Computed values

Within MACE-MPA-0 (machine-learned potential), tetragonal AsIn (space group P4/mmm, No. 123) is found to have a volume of 24.5 Å³ per atom. When AsIn (F-43m) is measured, the volume is 27.79 Å³/atom (diffraction).

hexagonal MgS (space group P6₃mc, No. 186) (-1.5% (0001) biaxial strain) was studied in GGA-PBEsol, where its volume equals 22.2 Å³ per atom. When unstrained MgS (Fm-3m) is measured, the volume is 17.61 Å³/atom (diffraction).

Within GGA-PBE, TaHfC2 (space group P63mc) is found to have a volume of 14.7 Å³ per atom.

Within SevenNet-0 (machine-learned potential), rhombohedral Al₂K₂O₃S (space group R3̄m, No. 166) is found to have a volume of 20.1 Å³ per atom.